Calculated properties

Compound, Space group, Case, Method, Remark, Result, measured
Ru5Rh, Pmm2, +1.5% uniaxial strain along [100], PBE, -, volume 13.9 Å³/atom, -
WO3, Pm-3m, +0.5% biaxial strain in the (001) plane, PBE, without LO-TO splitting, top zone-centre optical mode 567 cm⁻¹, -
NbWO5, Amm2, -, CHGNet 0.3.0 (machine-learned potential), -, volume 14.3 Å³/atom, -
cubic calcium zirconium trioxide, -, -, PBEsol, -, effective mass of electrons 0.50 m₀, -
ZrSn3C4, P-43m, "+1.5% uniaxial strain along [001], other dimensions held", HSE06@PBE, -, calculated Eg (direct) 2.978 eV, -
rock-salt scandium(III) nitride, Fm-3m, +1.5% biaxial strain in the (001) plane, PET-OMat-S (machine-learned potential), without LO-TO splitting, top zone-centre optical mode 310 cm⁻¹, "ScN (Fm-3m): highest zone-centre phonon = 340.7 cm⁻¹ (film, spectroscopic ellipsometry)"
ZrHfGe2S8, Immm, -, PBEsol, -, calculated energy gap 0.00 eV, -
In2GaSe3, -, "ultrathin sheet, +0.5% uniaxial strain along a shortest lattice vector", HSE06@PBE, -, ionization potential 6.25 eV, -
Tl3AsSe3, R3m, -, r2SCAN, -, volume 30.1 Å³/atom, volume = 28.50 Å³/atom (diffraction)
TeSe, Cmcm, -, PBEsol, -, N(E) within ~0.4 eV of EF 0.564 states/eV per atom, -
Ag2ZrWS6, R3, -, HSE06@PBE, -, calculated energy gap 1.13 eV, -
CdHgZnS3, P3m1, -, GW (G0W0@PBE), -, calculated energy gap 0.91 eV, -